{"compound": "triclinic In₄Sn₃O₁₂", "space_group": "P1̄", "method": "hybrid DFT (HSE06)", "high-frequency dielectric constant": 4.14, "refr. index": 2.04, "optical birefringence": 0.007, "below-bandgap Fresnel reflectance": 0.116, "electronic polarisability [Å³ per formula unit]": 28.3}
{"compound": "monoclinic Mg₂HfO₄", "space_group": "C2/m", "method": "DFT (r2SCAN)", "high-frequency dielectric constant": 3.20, "ionic part of the relative permittivity": 9.89, "refr. index": 1.79, "optical birefringence": 0.182, "below-bandgap Fresnel reflectance": 0.080, "electronic polarisability [Å³ per formula unit]": 9.02}
{"compound": "Sr2BiInO6", "space_group": "P21/c", "method": "hybrid DFT (HSE06)", "high-frequency dielectric constant": 4.40, "refr. index": 2.10, "optical birefringence": 0.010, "below-bandgap Fresnel reflectance": 0.126, "electronic polarisability [Å³ per formula unit]": 18.0}
{"compound": "Cd2SeS", "space_group": "P-4m2", "method": "r²SCAN and r²SCAN+rVV10", "high-frequency dielectric constant": 6.00, "ionic part of the relative permittivity": 3.42, "refr. index": 2.45, "optical birefringence": 0.003, "below-bandgap Fresnel reflectance": 0.176, "electronic polarisability [Å³ per formula unit]": 15.9, "observed": "Cd2SeS (alloy, P63mc): refractive index = 2.35 (film, transmission)"}
{"compound": "cubic IrPTe", "space_group": "P2₁3", "method": "DFT (r2SCAN)", "high-frequency dielectric constant": 16.2, "ionic part of the relative permittivity": 4.42, "refr. index": 4.02, "optical birefringence": 0.000, "below-bandgap Fresnel reflectance": 0.362, "electronic polarisability [Å³ per formula unit]": 11.1}
{"compound": "monoclinic Pr(SO₄)Cl", "space_group": "P2₁/c", "method": "DFT (r2SCAN)", "high-frequency dielectric constant": 3.14, "ionic part of the relative permittivity": 7.34, "refr. index": 1.77, "optical birefringence": 0.034, "below-bandgap Fresnel reflectance": 0.077, "electronic polarisability [Å³ per formula unit]": 10.6}
{"compound": "hexagonal holmium hydroxide", "method": "DFT (r2SCAN)", "high-frequency dielectric constant": 3.15, "refr. index": 1.77, "optical birefringence": 0.054, "below-bandgap Fresnel reflectance": 0.078, "electronic polarisability [Å³ per formula unit]": 5.86, "highest LO frequency of the IR-active modes [cm⁻¹]": 3803}
{"compound": "MgSnSb2", "space_group": "I-42d", "method": "r²SCAN and r²SCAN+rVV10", "high-frequency dielectric constant": 11.9, "ionic part of the relative permittivity": 1.71, "refr. index": 3.45, "optical birefringence": 0.114, "below-bandgap Fresnel reflectance": 0.303, "electronic polarisability [Å³ per formula unit]": 25.7}
{"compound": "tetragonal WOI₃", "space_group": "P4₂/mnm", "method": "hybrid DFT (HSE06)", "high-frequency dielectric constant": 7.59, "refr. index": 2.75, "optical birefringence": 0.526, "below-bandgap Fresnel reflectance": 0.218, "electronic polarisability [Å³ per formula unit]": 25.0}
{"compound": "InGaVF6", "space_group": "P312", "method": "hybrid DFT (HSE06)", "high-frequency dielectric constant": 2.46, "refr. index": 1.57, "optical birefringence": 0.002, "below-bandgap Fresnel reflectance": 0.049, "electronic polarisability [Å³ per formula unit]": 11.5}
{"compound": "rhombohedral lithium hexafluoroniobate", "space_group": "R3̄", "method": "hybrid DFT (HSE06)", "high-frequency dielectric constant": 2.13, "refr. index": 1.46, "optical birefringence": 0.001, "below-bandgap Fresnel reflectance": 0.035, "electronic polarisability [Å³ per formula unit]": 6.97}
{"compound": "orthorhombic antimony sulfobromide", "space_group": "Pnma", "method": "r²SCAN and r²SCAN+rVV10", "high-frequency dielectric constant": 7.51, "ionic part of the relative permittivity": 91.4, "refr. index": 2.74, "optical birefringence": 0.707, "below-bandgap Fresnel reflectance": 0.217, "electronic polarisability [Å³ per formula unit]": 13.1}
{"compound": "monoclinic RbVP₂S₇", "space_group": "C2", "method": "hybrid DFT (HSE06)", "high-frequency dielectric constant": 4.81, "refr. index": 2.19, "optical birefringence": 0.439, "below-bandgap Fresnel reflectance": 0.140, "electronic polarisability [Å³ per formula unit]": 35.0}
{"compound": "orthorhombic CuPdF₅", "space_group": "Immm", "method": "PBEsol+U", "remark": "has imaginary modes", "high-frequency dielectric constant": 4.08, "refr. index": 2.02, "optical birefringence": 0.518, "below-bandgap Fresnel reflectance": 0.114, "electronic polarisability [Å³ per formula unit]": 11.4, "highest LO frequency of the IR-active modes [cm⁻¹]": 784}
{"compound": "rhombohedral BaNi₄O₈", "space_group": "R3̄m", "method": "r²SCAN+U and HSE06", "high-frequency dielectric constant": 5.71, "ionic part of the relative permittivity": 4.94, "refr. index": 2.39, "optical birefringence": 0.963, "below-bandgap Fresnel reflectance": 0.168, "electronic polarisability [Å³ per formula unit]": 25.9}
{"compound": "rhombohedral NaH₆TeO₆F", "space_group": "R3", "method": "hybrid DFT (HSE06)", "high-frequency dielectric constant": 2.48, "refr. index": 1.58, "optical birefringence": 0.025, "below-bandgap Fresnel reflectance": 0.050, "electronic polarisability [Å³ per formula unit]": 10.7}